GGA-PBEsol predicts that rhombohedral Co3Zn4 [#166] (in the Ir3Zn4 lattice) has a calculated energy band gap of 0.00 eV.
TPSS predicts that rhombohedral LaNiO3 [#167] has a calculated energy band gap of 0.00 eV. When it is measured, the band gap is 0 eV (a metal, no gap).
PBEsol+DMFT predicts that orthorhombic MnFePtPd [#44] (in the MnFePtNi lattice) has a calculated energy band gap of 0.00 eV.
optB88-vdW predicts that rhombohedral TiSnTaS6 [#146] ((0001) plane strained biaxially by +1.6%, remaining dimensions unchanged) has a calculated energy band gap of 0.00 eV.
HSE06+D3 gives rhombohedral Sc2Te2S [#166] a calculated energy band gap of 0.56 eV.
TM predicts that trigonal Mn2Rh3As [#164] has a calculated energy band gap of 0.00 eV.
HSE06@PBE gives orthorhombic HfSnO4 [#31] (under uniaxial strain of +2% in the [001] direction) a calculated energy band gap of 4.08 eV.
GGA-PBEsol predicts that hexagonal CaAuBi [#186] (+1.5% equibiaxial strain in (0001)) has a calculated energy band gap of 0.00 eV.
TASK predicts that Ag3AsO3 [R3c] has a calculated energy band gap of 2.47 eV.
LAK predicts that tetragonal Ca2ScO3F [#129] has a calculated energy band gap of 4.32 eV.
HISS gives orthorhombic Nb2Pd [#69] a calculated energy band gap of 0.00 eV.
DD-PBE0 predicts that monoclinic C10H6O6 [#15] (at 6 GPa) has a calculated energy band gap of 3.72 eV.
HSE gives tetragonal InGa2BSb4 [#115] a calculated energy band gap of 0.29 eV.
HSE predicts that tetragonal barium titanium oxide (under uniaxial strain of -1.2% in the [110] direction) has a calculated energy band gap of 3.17 eV. In experiments on BaTiO3 (P4mm), the band gap is 3.3 eV (n-type).
MS-B86bl predicts that Mg3CdHfO6 [R3m] has a calculated energy band gap of 0.00 eV.
r²SCAN+SOC predicts that CdSnSSe [P63mc] has a calculated energy band gap of 0.50 eV.